Task: estimate the DFT-PBEsol result for Pb<sub>4</sub>CdSe<sub>5</sub> [No. 166] (remark: without LO-TO splitting).
Answer: highest zone-center phonon 152 cm⁻¹

Q: What does DFT-r2SCAN give for gamma-TeO<sub>2</sub> [No. 19] (under uniaxial strain of -2.4% in the [100] direction)?
A: The lowest optical phonon at the zone centre (negative if imaginary) is 57.85 cm⁻¹, the mean electronic relative permittivity is 4.663 and the long-wavelength refractive index (mean over directions) is 2.159.
Experiment gives unstrained TeO2 (alpha, tetragonal paratellurite, P41212) an electronic permittivity of 5.38 (single crystal, along c, 300 K, FT-IR reflectance). Experiment gives unstrained TeO2 (phase not stated) a refractive index of 2.26 (at 633 nm, circularly polarised light).

Q: What does HSEsol give for GeSi<sub>6</sub>C [No. 160]?
A: The density of states within about 0.2 eV of the Fermi level is 0.022 states/eV per atom.

Task: estimate the DFT-PBEsol result for Li2Ca2PAs [P-6m2].
Answer: bulk modulus 50 GPa

Task: estimate the DFT-PBEsol result for ZrNi<sub>2</sub>Si<sub>2</sub> [No. 139] ((110)-plane biaxial strain: -1.5%).
Answer: volume 13.2 Å³ per atom
Experiment gives unstrained ZrNi2Si2 (I4/mmm) a volume of 13.61 Å³/atom (diffraction).

Q: What does DFT-HSE06 give for KInS<sub>2</sub> [No. 156]?
A: The calculated band gap is 2.60 eV.

Task: estimate the DFT-r2SCAN result for La<sub>3</sub>CuGe<sub>3</sub> [No. 44].
Answer: longest distance from Ge to its first shell of neighbours 2.652 Å

Q: What does r2SCAN+D3(BJ) give for VWS3Se [P3m1] (on the lattice of TaWS3Se)?
A: The magnetic moment is 0.16 μB per atom.

Q: What does DFT-HSE06 give for CdHg<sub>3</sub>Zn<sub>4</sub>Se<sub>8</sub> [No. 156]?
A: The calculated smallest direct gap is 0.691 eV.

Task: estimate the DFT-PBEsol result for La<sub>2</sub>Ba<sub>2</sub>S<sub>3</sub>OCl<sub>2</sub> [No. 6] (remark: doubtful).
Answer: hole mass (harmonic mean over directions) 3.213 m_e

Task: estimate the DFT (LDA) result for GaP [No. 194].
Answer: formation energy -0.03 eV per atom
Experimentally, GaP (F-43m) has a formation enthalpy of -103.8 kJ/mol (from red phosphorus).

Q: What does DFT-r2SCAN give for CoPtSi2 [Pmn21]?
A: The formation energy is -0.56 eV per atom.

Q: What does DFT-HSE06 give for CuIn [No. 191]?
A: The density of states within about 0.2 eV of the Fermi level is 0.298 states/eV per atom.

Q: What does PET-OMAD-S (machine-learned potential) give for Bi<sub>2</sub>GeO<sub>5</sub> [No. 36] ((100)-plane biaxial strain: +1.5%)?
A: The volume is 14.7 Å³ per atom.
Measurements on unstrained Bi2GeO5 (Cmc21) find a volume of 14.46 Å³/atom (diffraction).

Q: What does DFT-PBEsol give for Cd<sub>3</sub>MgS<sub>3</sub>Se [No. 156] (remark: doubtful)?
A: The mean lattice thermal conductivity at 300 K is 6.869 W/(m K), the lattice thermal conductivity along the c axis at 300 K is 4.660 W/(m K) and the mean lattice thermal conductivity at 300 K with a single isotope of each element is 7.065 W/(m K).

Q: What does DFT-PBEsol give for Y<sub>2</sub>GaAl [No. 225]?
A: The elastic constant C44 is 63.39 GPa, the Poisson's ratio (Hill average) is 0.280, the longitudinal speed of sound in a polycrystal is 4.791 km/s, the transverse speed of sound in a polycrystal is 2.649 km/s and the elastic Debye temperature is 312.2 K.

Task: estimate the DFT-r2SCAN result for Ni<sub>3</sub>PdIn<sub>4</sub> [No. 229] (remark: doubtful).
Answer: density of states within about 0.2 eV of the Fermi level 0.390 states/eV per atom

Q: What does PET-OMat-S (machine-learned potential) give for Ag<sub>4</sub>Al [No. 65]?
A: The shear modulus (Hill average) is 20.70 GPa, the Young's modulus (Hill average) is 56.93 GPa, the Poisson's ratio (Hill average) is 0.375, the longitudinal speed of sound in a polycrystal is 3.579 km/s, the transverse speed of sound in a polycrystal is 1.599 km/s and the elastic Debye temperature is 202.0 K.

Q: What does PET-MAD-S 1.6 (machine-learned potential) give for In<sub>3</sub>Ga<sub>2</sub>As<sub>5</sub> [No. 44]?
A: The shear modulus (Hill average) is 30.81 GPa, the Young's modulus (Hill average) is 78.40 GPa, the Poisson's ratio (Hill average) is 0.272, the Vickers hardness (empirical estimate) is 4.652 GPa, the longitudinal speed of sound in a polycrystal is 4.246 km/s and the transverse speed of sound in a polycrystal is 2.375 km/s.

Task: estimate the DFT-r2SCAN result for corundum-type In<sub>2</sub>S<sub>3</sub> ((10-10)-plane biaxial strain: -0.5%).
Answer: lowest optical phonon at the zone centre (negative if imaginary) 65.42 cm⁻¹

Task: estimate the DSH result for BaAg<sub>2</sub>SiSe<sub>2</sub>S<sub>2</sub> [No. 42].
Answer: calculated band gap 2.24 eV

Q: What does DFT-r2SCAN give for InGa<sub>3</sub>P<sub>3</sub>As [No. 160] (remark: without LO-TO splitting)?
A: The highest zone-center phonon is 371 cm⁻¹.

Q: What does DFT-HSE06 give for KNa<sub>2</sub>POS<sub>3</sub> [No. 8]?
A: The bulk modulus is 24 GPa.

Task: estimate the DFT-HSE06 result for Sn<sub>6</sub>SiGe<sub>5</sub> [No. 8].
Answer: bulk modulus 56 GPa